Simulation summary

With HSE, we obtain for EuInAlGe2 in P3m1 a calculated bandgap energy of 0.00 eV.
Calculations on AgCuHgGeSe4 in I-4 (+1% biaxial strain in the (100) plane, other dimensions held) with r²SCAN yield a total energy per atom referenced to zero strain of 1.838 meV atom⁻¹ and a mean in-plane stress σ∥ (positive = tensile) of 1.162 GPa.
Calculations on SrPbV2O8 in P-3 with rSCAN (remark: doubtful: it includes the strain energy of another functional's geometry) yield an E_f of -2.35 eV per atom.
Calculations on Y4ZrTiZn6 in C2/m with r²SCAN (remark: doubtful: two programs disagree under PBEsol) yield an average nearest-neighbour interatomic distance of 2.938 angstrom and an average distance from the Ti site to its 8 nearest neighbors of 2.993 angstrom.
As measured, CO2 (Pa-3) has a volume of 14.82 Å³/atom (150 K, diffraction). With GGA-PBEsol, we obtain for CO2 in Pna21 a volume of 7.6 Å3/atom.
With GGA-PBEsol, we obtain for CsRbHCl in R3m a volume of 33.4 Å3/atom.
Calculations on Ba3HfTi2O9 in P-3m1 with GGA-PBEsol yield a mean high-frequency relative permittivity of 5.923, a n∞ (orientational average) of 2.434 and a birefringence Δn (ne − no) of -0.009.
With r2SCANh, we obtain for B4PAs2Sb in R3m a volume of 14.2 Å3/atom.
Calculations on CaSn2Br6 in R-3m with r2SCAN+rVV10 yield an E_f of -1.49 eV per atom.
Calculations on TaCu2Al in P4mm with GGA-PBEsol (remark: without LO-TO splitting) yield a highest-frequency Γ mode without LO–TO splitting of 317 1/cm.
With HSE, we obtain for Ba2GeO4 in I4/mmm a calculated bandgap energy of 4.15 eV.
With PBEsol+DMFT, we obtain for FePd2Pt in P4/mmm a largest long-lived d-shell local moment in the paramagnetic state of 2.961 Bohr magnetons and a largest instantaneous d-electron local moment of 3.083 Bohr magnetons.
With r²SCAN, we obtain for PbSi7C2Ge6 in Imm2 (-0.8% uniaxial strain along [001]) a mean density of states in a window of roughly ±0.4 eV centred on EF of 0.189 states/eV per atom, a total energy per atom referenced to zero strain of 0.352 meV atom⁻¹ and a uniaxial tensile stress (negative in compression) of -0.707 GPa.
Calculations on YMg2SbO6 in R3 (on the lattice of YCd2SbO6) with r²SCAN yield a low-frequency dielectric constant of 17.1.
Calculations on CuInSnTe4 in I-4 with r2SCAN+SOC yield a harmonic average of the effective mass of holes over crystal directions of 0.157 m0.
Calculations on Zn2Cd2SeS3 in P1 with r²SCAN yield a D_calc of 4.928 g cm⁻³, an average nearest-neighbour interatomic distance of 2.407 angstrom, a lattice parameter a of 3.861 angstrom, a lattice parameter b of 6.361 angstrom, a c of 7.350 angstrom and an average distance from the Zn site to its 4 nearest neighbors of 2.403 angstrom.
With HISS, we obtain for Cd2Zn3SSe4 in R3m (-3% biaxial strain in the (11-20) plane) a calculated bandgap energy of 2.32 eV.
With r²SCAN, we obtain for orthorhombic perovskite BiInO3 in Pna21 (+1.2% biaxial strain in the (001) plane) a strain along the (001) plane normal of -1.544 %.
Calculations on Pb4Cd2S3Se3 in C2/m with HSE yield a calculated smallest valence-to-conduction band gap at the same k-point of 1.175 eV.
With GGA-PBEsol, we obtain for Ti2MoPd3Ge3 in Amm2 a wavenumber of the lowest-lying optical phonon at the Brillouin zone centre (negative if imaginary) of 98.53 1/cm.
With GGA-PBEsol, we obtain for Li2MgGa in Fm-3m an E_f of -0.21 eV per atom.
Calculations on TiTaSb in I4/mmm with r²SCAN (remark: without LO-TO splitting) yield a highest-frequency Γ mode without LO–TO splitting of 246 1/cm.
With r²SCAN, we obtain for LaCrO4 in I41/a a magnetic moment per atom of 0.17 μ_B/atom.
Calculations on MgZn4Te2Se3 in P1 with GGA-PBEsol yield a mean high-frequency relative permittivity of 7.486 and a n∞ (orientational average) of 2.736.